crystal & symmetry & functional & volume [Å³ per atom] & observed \\
\hline
NaCoScCl6 & P-31c, No. 163 & r2SCAN+U & 23.9 & - \\
ScHf2Co & Cmcm, No. 63 & DFT (r2SCAN) & 19.6 & - \\
La4Ga3Ge & Pmm2, No. 25 & DFT (r2SCAN) & 27.9 & - \\
Mg14CdZnO16 & P4/mmm, No. 123 & DFT (r2SCAN) & 9.6 & - \\
Li3AlBi2 & Ibam, No. 72 & DFT (r2SCAN) & 23.3 & - \\
Ba2H2Se & P-3m1 & r2SCAN+rVV10 & 27.0 & - \\
Sc2VAl3 & R-3m, No. 166 & DFT (r2SCAN) & 18.2 & - \\
YNi4ZnAl2 & R-3m, No. 166 & DFT (r2SCAN) & 14.2 & - \\
ordered Hf0.5Zr0.5Ge & R-3m, No. 166 & DFT (r2SCAN) & 20.2 & - \\
Sc3IrCu & Cmcm, No. 63 & DFT (r2SCAN) & 18.7 & - \\
Yb2Au & Pnma, No. 62 & DFT (r2SCAN) & 26.5 & volume 27.98 Å³/atom (diffraction) \\
SrMg3Ag2 & P6/mmm & DFT (r2SCAN) & 24.1 & - \\
Cu2Fe3Sn(PO4)6 & P1, No. 1 & r2SCAN+U & 12.1 & - \\
Ni4Pt4Cu5 & I4/m & DFT (r2SCAN) & 12.5 & - \\
Li3Pb2US6 & C2/m & DFT (r2SCAN) & 22.5 & - \\
MoC3OS2Cl7 & Pc & r2SCAN+U+rVV10 & 22.2 & volume 23.39 Å³/atom (diffraction) \\
ScZr8 & P6/mmm, No. 191 & DFT (r2SCAN) & 23.1 & - \\
CdGaCrO4 & Imma & r2SCAN+U & 11.4 & - \\
Fe2TiO4 & C2/c, No. 15 & r2SCAN+U & 11.2 & Fe2TiO4 (Fd-3m): volume 11.14 Å³/atom (diffraction) \\
ZrNiAl2 & R-3m, No. 166 & DFT (r2SCAN) & 15.5 & - \\
Sr2Mg12Ag5 & R-3m, No. 166 & DFT (r2SCAN) & 23.0 & - \\
C14H14BrNO5 & P21, No. 4 & r2SCAN+rVV10 & 9.7 & - \\
Cu3Ru4O12 & Im-3, No. 204 & r2SCAN+U & 10.5 & - \\
ZrTi2InN & P4/mmm, No. 123 & DFT (r2SCAN) & 16.0 & - \\